CoH6C4O6 (P21/c): theory against experiment

Volume: calculated: r2SCAN+U+rVV10 8.71 Å³/atom; r2SCAN+rVV10 8.61 Å³/atom | lab: 9.86 Å³/atom (20 K, diffraction); 10.03 Å³/atom (293 K, diffraction); 10.01 Å³/atom (298 K, diffraction)